Simulation summary

Al3P2As (No. 115) was studied in PET-OMat-S (machine-learned potential), where its V/N equals 22 Å³ per atom.
Sr3InO (No. 221) was studied in DFT (LDA), where its V/N equals 26 Å³ per atom.
Within rVV10, InGa2Te2Se (No. 8) (+3% (001) biaxial strain) is found to have a V/N of 33 Å³ per atom.
Within rev-vdW-DF2, iridium(IV) selenide (IrSe2) (No. 136) is found to have a V/N of 21 Å³ per atom. Measurements on IrSe2 (Pnma) find a volume of 19.35 Å³/atom (diffraction).
Zr8Co2NiPd (No. 89) was studied in DFT-r2SCAN, where its V/N equals 19 Å³ per atom.
HfAu (No. 129) was studied in MACE-MPA-0 (machine-learned potential), where its V/N equals 19 Å³ per atom.
Within DFT-PBEsol, MgFePt2 (No. 123) (+0.5% (001) biaxial strain) is found to have a V/N of 14 Å³ per atom.
Within HISS+SOC, HfNiCuIn (No. 216) is found to have a V/N of 15 Å³ per atom.
HfNbO4 (No. 119) was studied in SCAN, where its V/N equals 14 Å³ per atom.
CdHg2ZnS4 (No. 38) was studied in DFT-PBEsol, where its V/N equals 24 Å³ per atom.
Within rev-vdW-DF2, Zn3SSeTe (No. 44) is found to have a V/N of 24 Å³ per atom.
HfPbSe3Te (No. 156) was studied in DFT (LDA), where its V/N equals 26 Å³ per atom.